Computed values

Formula	Space group	System	Theory	Remark	Result	experimental value
1T-HfS$_{2}$	No. 164	sheet, N = 2 layers	LDA	-	electron affinity χ 5.46 eV	-
Sn$_{3}$SeTe$_{2}$	No. 12	(010) surface, t$_{film}$ = 19.7 Å	r²SCAN	-	nearest-neighbor distance averaged over all atoms 2.958 angstrom; slab thickness between the outermost nuclei 17.87 angstrom; min. internuclear distance 2.819 angstrom	-
ZnCdC$_{2}$O$_{6}$	No. 148	neutral native C interstitial, 40-atom supercell, referenced to the pure elements	LDA	-	ΔE$_{f}$ 4.83 eV	-
InGa$_{3}$S$_{4}$	-	sheet	r²SCAN	-	theoretical VBM–CBM gap 2.59 eV	-
Ag$_{2}$AlGaTe$_{4}$	No. 82	neutral native Al interstitial, 32-atom supercell, referenced to the pure elements	LDA	doubtful: it includes the strain energy of another functional's geometry	ΔE$_{f}$ 1.49 eV	-
Ag	-	-	LAK	-	volume per atom 19.4 Å3/atom	volume 17.05 Å³/atom (293 K, diffraction)
Bi$_{4}$SbAs$_{3}$	No. 160	-	PET-OMAD-S (machine-learned potential)	-	E$_{f}$ 0.00 eV per atom	-
InSb$_{2}$Se$_{4}$Br	No. 12	sheet, layer number N = 1	PBE+D3(BJ)	-	ionization potential (IP) 5.59 eV	-
MnCoB2	I-4m2	neutral B vacancy (site 2 of 2), 32-atom cell	PBEsol	-	largest displacement magnitude among host-lattice atoms 0.055 angstrom	-
PbSb2Te4	R-3m	sheet, 1 layer	LDA	-	ionization potential (IP) 5.35 eV	-
Tl2ClI	Amm2	sheet, 2 layers	LDA	doubtful	ionization potential (IP) 5.08 eV	-
(0001) RbMo3Te3 surface	P6_3/m	slab thickness = 6.9 Å	PBEsol	-	γ$_{surf}$ 0.80 J/m2	-